Simulation summary

Within HSE06@PBE, magnesium silicon nitride (P3m1) is found to have a theoretical bandgap energy of 2.99 eV. Measurements on MgSiN2 (wurtzite-type superstructure, orthorhombic, Pna21) find a band gap of 5.6 eV (powder, X-ray absorption and emission spectroscopy).